| formula | space group | system | experiment | functional | result |
|---|---|---|---|---|---|
| Tl₃I₂Br | P-6m2, no. 187 | - | - | GGA-PBE | unit cell dimension a 4.802 Å; cell length c 12.88 Å; volumetric mass density 6.115 g/cm3; mean nearest-neighbour distance 3.481 Å |
| TaAlO₄ | P-4m2, no. 115 | at 16 GPa | TaAlO4 (alumotantite, Pbcn) at ambient pressure: density 7.47 g/cm³ | GGA-PBE | unit cell dimension a 3.355 Å; cell length c 4.999 Å; volumetric mass density 8.022 g/cm3; mean nearest-neighbour distance 1.902 Å; d_min(O–first shell) 1.896 Å; longest O bond length in the first coordination shell 1.907 Å |
| Ta2Se | P4/nmm | - | a = 3.375, c = 9.832 Å (diffraction) | PBE+D3(BJ) | unit cell dimension a 3.364 Å; cell length c 9.645 Å; volumetric mass density 13.42 g/cm3; mean nearest-neighbour distance 2.715 Å |
| LuGdO₃ | Pnma, no. 62 | - | - | PBE+U | unit cell dimension a 5.916 Å; cell length b 8.313 Å; cell length c 5.653 Å |
| InSb | - | - | a = 6.48 Å (300 K), density 5.8 g/cm³ (zincblende, 300 K) | GGA-PBEsol | unit cell dimension a 6.523 Å; volumetric mass density 5.662 g/cm3; mean nearest-neighbour distance 2.824 Å; d_min(In–first shell) 2.824 Å; longest In bond length in the first coordination shell 2.824 Å |
| TiPbO₂S | Amm2, no. 38 | - | - | GGA-PBE | unit cell dimension a 4.942 Å; cell length b 5.719 Å; cell length c 5.792 Å; volumetric mass density 6.474 g/cm3; mean nearest-neighbour distance 2.127 Å; d_min(Ti–first shell) 1.782 Å |
| ordered TiS₁.₇₅Te₀.₂₅ | Pm, no. 6 | under biaxial strain of -2% in the (001) plane | - | PBE+D3(BJ) | unit cell dimension a 5.694 Å; cell length b 3.227 Å; cell length c 12.32 Å; volumetric mass density 3.986 g/cm3; mean nearest-neighbour distance 2.418 Å; d_min(Ti–first shell) 2.325 Å |
| MoGeSi | Cmcm, no. 63 | under biaxial strain of -1% in the (010) plane | - | GGA-PBE | unit cell dimension a 4.593 Å; cell length b 8.110 Å; cell length c 4.588 Å; volumetric mass density 7.642 g/cm3; mean nearest-neighbour distance 2.632 Å; d_min(Mo–first shell) 2.631 Å |
| HfZr4Ti3Si8 | Pm | -1.5% biaxial strain in the (001) plane | - | GGA-PBE | unit cell dimension a 6.730 Å; cell length b 3.685 Å; cell length c 10.51 Å; volumetric mass density 5.811 g/cm3; mean nearest-neighbour distance 2.536 Å; d_min(Ti–first shell) 2.569 Å |
| NiCo₃Si₈ | Cmmm, no. 65 | - | - | DFT-LDA | unit cell dimension a 7.501 Å; cell length b 10.59 Å; cell length c 3.738 Å; volumetric mass density 5.146 g/cm3; mean nearest-neighbour distance 2.283 Å |
| BaReO3 | P63mc | - | - | GGA-PBEsol | unit cell dimension a 5.741 Å; cell length c 5.358 Å; volumetric mass density 8.068 g/cm3; mean nearest-neighbour distance 2.156 Å; d_min(Re–first shell) 2.009 Å; longest Re bond length in the first coordination shell 2.028 Å |
| ordered Cd₀.₇₅Hg₀.₂₅Se | R-3m, no. 166 | - | - | r²SCAN | unit cell dimension a 4.030 Å; cell length c 39.56 Å; volumetric mass density 7.641 g/cm3; mean nearest-neighbour distance 2.844 Å |
| SnGeSi₄O₁₂ | C2, no. 5 | - | - | GGA-PBE | unit cell dimension a 14.41 Å; cell length b 4.980 Å; cell length c 9.123 Å; volumetric mass density 3.214 g/cm3; mean nearest-neighbour distance 1.657 Å; lattice parameter β (conventional cell) 128.5 deg |
| IrAg2CuAl2 | P-4m2 | at 16 GPa | - | GGA-PBEsol | unit cell dimension a 4.191 Å; cell length c 5.362 Å; volumetric mass density 9.264 g/cm3; mean nearest-neighbour distance 2.412 Å; d_min(Ag–first shell) 2.390 Å; longest Ag bond length in the first coordination shell 2.767 Å |
| SbTe₄ | P4/mcc, no. 124 | under biaxial strain of +0.8% in the (001) plane | - | GGA-PBEsol | unit cell dimension a 6.390 Å; cell length c 7.600 Å; volumetric mass density 6.765 g/cm3; mean nearest-neighbour distance 2.965 Å; d_min(Sb–first shell) 3.212 Å; longest Sb bond length in the first coordination shell 3.212 Å |
| C15b Ni₅Zr | - | under biaxial strain of +1.2% in the (111) plane | unstrained Ni5Zr (C15b, F-43m): a = 6.702 Å | GGA-PBE | unit cell dimension a 6.737 Å; volumetric mass density 8.359 g/cm3; mean nearest-neighbour distance 2.488 Å; d_min(Ni–first shell) 2.348 Å; longest Ni bond length in the first coordination shell 2.930 Å; (111) out-of-plane strain -0.922 % |